DFT results

Neutral Ru on the Rh site (Ru<sub>Rh</sub>) in Rh<sub>4</sub>Ru [C2/m] (calculated in a cell of 30 atoms) was studied in HSE06, where its density of states within about 0.4 eV of the Fermi energy equals 0.902 states/eV per atom. Within HSE06, GaCr<sub>2</sub>N [P6<sub>3</sub>/mmc] is found to have a density of states within about 0.4 eV of the Fermi energy of 0.301 states/eV per atom, a spin polarisation near the Fermi level of 34.29 % and a largest local magnetic moment (spin contribution) of 2.273 μ_B. Measurements on it find an ordered moment of 1.56 μB (for Cr, 6 K, neutron powder diffraction).